First-principles data

formula	space group	system	method	remark	result	measured
CsLu3F10	P-6m2	-	r²SCAN	-	calculated least direct gap 6.85 eV	-
La(CN2)F	P21/m	-	r²SCAN	-	calculated least direct gap 3.66 eV	-
BaLa2O4	I-42d	-	HSE	-	calculated least direct gap 5.00 eV	-
rock-salt manganese monoselenide	-	-	HSE	-	calculated least direct gap 3.04 eV; density 5.47 g/cm³	density = 5.45 g/cm³ (cubic, 298 K); MnSe (F-43m): band gap = 3.4 eV (film)
Ni7Ti2O11	C2/m	-	r²SCAN	-	calculated least direct gap 2.10 eV	-
calcium metavanadate	C2/m	-	r2SCAN+rVV10	-	calculated least direct gap 3.01 eV	-
Ba3GaO3(BO3)	P21	without spin polarization	r2SCAN+U	-	calculated least direct gap 3.93 eV	-
BaF2	Cmc21	-	HSE	-	calculated least direct gap 8.55 eV	BaF2 (Fm-3m): smallest direct gap = 11.0 eV (far-UV reflectance)
KAgSe	I4/mmm	-	GGA-PBE	-	calculated least direct gap 2.03 eV	-
Cs2CaOsO6	Fm-3m	-	GGA-PBE	-	calculated least direct gap 1.17 eV	-
CaPm2Al2O7	I4/mmm	-	HSE	4f levels left out	calculated least direct gap 5.27 eV	-
Be3AlCrN5	P21	-	r²SCAN	-	calculated least direct gap 2.08 eV	-
Rb2NaAgTe2	P-4m2	-	GGA-PBE	-	calculated least direct gap 1.16 eV	-
ThAsNSe2	P21/m	-	r²SCAN	-	calculated least direct gap 0.53 eV	-
ThVN3	R3c	-	HSE	-	calculated least direct gap 2.13 eV	-
V6S5Cl2	Cm	-	r²SCAN	-	calculated least direct gap 1.40 eV	-
LiHB2O4	Pc	-	HSE	-	calculated least direct gap 8.72 eV	-
Cs4Na2Se3	Cmcm	-	GGA-PBE	-	calculated least direct gap 1.16 eV	-
LaMgPTe	P63mc	-	HSE	-	calculated least direct gap 1.95 eV	-
Bi2CuO2Br3	Cmcm	-	HSE	-	calculated least direct gap 1.98 eV; calculated band gap with spin-orbit coupling 1.10 eV	-
RbLiAl2Se4	Pma2	-	HSEsol	-	calculated least direct gap 3.23 eV; density 3.39 g/cm³; energy above competing phases 97 meV/atom	-
Co(OH)3	P21	-	r2SCAN+U+rVV10	-	calculated least direct gap 2.85 eV	-
B4 magnesium selenide	-	-	HSE	-	calculated least direct gap 3.64 eV	MgSe (zinc blende, F-43m): band gap = 4.05 eV (300 K)
Li2GeIrO6	Pnn2	-	r²SCAN	-	calculated least direct gap 0.76 eV	-